DFT results

r²SCAN+rVV10 run on ZrNi₃ [Pm3̄m] finished: aggregate compressional wave velocity VP = 5.670 km/s, vt (polycrystal) = 2.795 km/s, θD^el = 400.0 K
DFT-PBEsol run on GeSi₃ [C2], biaxially strained by -4.5% in the (001) plane finished: elastic strain energy = 45.23 meV atom⁻¹, average in-plane stress (tensile positive) = -7.281 GPa
DFT-PBEsol run on AuTlTe2 [I-4m2], -2.25% biaxial strain in the (001) plane, other dimensions held finished: lowest zone-center optical phonon frequency (negative if imaginary) = 44.29 cm-1
DFT-r2SCAN run on CoNiGeSi [Pmm2], -3% biaxial strain in the (100) plane finished: lattice parameter a = 3.132 Å, lattice parameter b = 3.260 Å, c = 4.621 Å, mass density = 7.686 g/cm^3, average nearest-neighbour interatomic distance = 2.285 Å, shortest center-to-vertex distance in the Co coordination polyhedron = 2.303 Å
HSE06@PBE run on PbB₂SiO₆ [R3̄] finished: calculated lowest direct band-gap energy E_dir = 6.127 eV
PET-MAD-S 1.6+D3(BJ) (machine-learned potential) run on AlB₂N₂P [Cm], uniaxially strained by -0.5% along [001] finished: lowest zone-center optical phonon frequency (negative if imaginary) = 185.5 cm-1
DFT-PBE run on K₅LiSe₃ [P6̄2m], under 2 GPa finished: volume = 32.0 Å³/atom
PET-OMAD-S (machine-learned potential) run on HfSi₃C₄ [P3m1], under 20 GPa finished: volume = 10.6 Å³/atom
DFT-PBEsol run on LiPd [P6̄m2], biaxially strained by -1.5% in the (101̄0) plane finished: lowest zone-center optical phonon frequency (negative if imaginary) = 189.8 cm-1
DFT-HSE06 run on Pb2SbVO6 [Amm2] finished: net magnetic moment μ = 0.20 μB/atom
DFT-PBE run on MgZn3S4 [Cm] finished: directionally averaged hole effective mass (harmonic mean) = 0.520 m₀
DFT-PBE run on V2Al [P42/mnm] finished: lowest zone-center optical phonon frequency (negative if imaginary) = 83.30 cm-1
DFT-PBE run on NbV₃O₈ [Cmmm] finished: electronic density of states near the Fermi level (within about 0.4 eV) = 0.451 states/eV per atom, degree of spin polarisation around EF = 92.09 %, largest local spin magnetic moment μ_spin = 1.068 μ_B
EAM (force field) run on Co₃Pt₂Cu₃ [P4mm] finished: volume = 11.9 Å³/atom
HSE06@PBE run on ZrSiO₄ [P2₁] finished: calculated band-gap energy = 6.45 eV; vs expt.: ZrSiO4 (I41/amd): band gap = 7.1 eV (estimate from synchrotron-excited luminescence spectra)
DFT-PBEsol run on Sr₂TiRuO₆ [P4/mmm] finished: lattice parameter a = 3.884 Å, c = 7.841 Å, mass density = 5.899 g/cm^3, average nearest-neighbour interatomic distance = 2.098 Å
DFT-PBEsol run on NiAl [R3̄m], C2/m before relaxation finished: calculated band-gap energy = 0.00 eV; vs expt.: NiAl (CsCl structure, Pm-3m): band gap = 0 eV (metallic, no gap)
DFT-PBE run on LiTaO₃ [P4/mbm] finished: volume = 11.6 Å³/atom; vs expt.: LiTaO3 (R3c): volume = 10.57 Å³/atom (293 K, diffraction)
DFT-PBEsol run on Co₂AgPd [P2/m], uniaxially strained by -0.5% along [001] finished: lattice parameter a = 4.573 Å, lattice parameter b = 2.662 Å, c = 4.581 Å, mass density = 10.47 g/cm^3, average nearest-neighbour interatomic distance = 2.646 Å, shortest center-to-vertex distance in the Ag coordination polyhedron = 2.646 Å
DFT-HSE06 run on LaYGa2O6 [R32] finished: calculated band-gap energy = 5.22 eV
SCAN run on AuIn₄ [Ccce], biaxially strained by -2% in the (010) plane finished: electronic density of states near the Fermi level (within about 0.2 eV) = 0.387 states/eV per atom
DFT-PBE run on YInN₂ [P4/nmm], uniaxially strained by -1.6% along [110] finished: elastic strain energy = 2.520 meV atom⁻¹, stress along the uniaxial loading direction (positive for tension) = -3.605 GPa
DFT-r2SCAN run on CuScO₂ [P6̄m2] (remark: doubtful: it includes the strain energy of another functional's geometry) finished: heat of formation = -2.23 eV per atom
DFT-PBEsol run on GaTe, sheet finished: average in-plane Young's modulus Y2D = 58.74 N/m